Calculated properties

Within DFT-PBEsol, HfZr<sub>2</sub>TiO<sub>8</sub> [C222, #21] (shear strain of +4.5% between the [010] and [100] directions) (remark: without LO-TO splitting) is found to have a highest Γ-point phonon frequency of 810 cm^-1. Within DFT-r2SCAN, Ta3VO10 [Pm] (-3% biaxial strain in the (001) plane) is found to have an average electron effective mass of 3.33 m0. Within PBE+U, RbKFe<sub>2</sub>F<sub>6</sub> [P4/mmm, #123] is found to have a magnetization M of 0.00 μ_B/atom. Within DFT (LDA), B<sub>2</sub>NSb [P-6m2, #187] is found to have an E<sub>f</sub> of 1.48 eV per atom. Zr<sub>4</sub>CP<sub>4</sub> [I4/mmm, #139] (under biaxial strain of -0.75% in the (001) plane) was studied in DFT-PBEsol, where its theoretical band gap E<sub>g</sub> equals 0.00 eV. GaAlPSb [Pmm2, #25] was studied in DFT-PBEsol (remark: without LO-TO splitting), where its highest Γ-point phonon frequency equals 396 cm^-1. Within PBE+U, EuScNi<sub>4</sub>B<sub>4</sub> [P4mm, #99] is found to have a magnetization M of 0.70 μ_B/atom. Within PBE0, Ga<sub>3</sub>SbAs<sub>2</sub> [P3m1, #156] is found to have a theoretical band gap E<sub>g</sub> of 1.20 eV. In the lab, unstrained Ni3Fe (Pm-3m) shows an ordered moment of 2.75 μB (for Fe, neutron diffraction). Within DFT-PBE, Ni<sub>3</sub>Fe [R-3m, #166] ((0001) plane strained biaxially by +2%, remaining dimensions unchanged) is found to have a N(E) within ~0.2 eV of E<sub>F</sub> of 1.224 states/eV per atom, an avg. Fermi velocity v<sub>F</sub> of 2.671 10⁵ m/s, a spin polarisation of the electronic states near the Fermi level of -70.48 % and a max. atomic spin moment m<sub>s</sub> of 2.555 μ_B. GeSi<sub>3</sub>O<sub>8</sub> [C2, #5] was studied in DFT-PBEsol, where its V/N equals 14.8 Å³ per atom. V<sub>2</sub>Te<sub>3</sub> [R-3, #148] (under biaxial strain of -2% in the (0001) plane) was studied in DFT-PBE, where its lattice strain Δd/d<sub>0</sub> of the (0001) planes equals 1.988 %. In<sub>4</sub>PBi<sub>3</sub> [Amm2, #38] (+1% uniaxial deformation along [010], cell otherwise fixed) was studied in DFT (LDA), where its theoretical band gap E<sub>g</sub> equals 0.00 eV.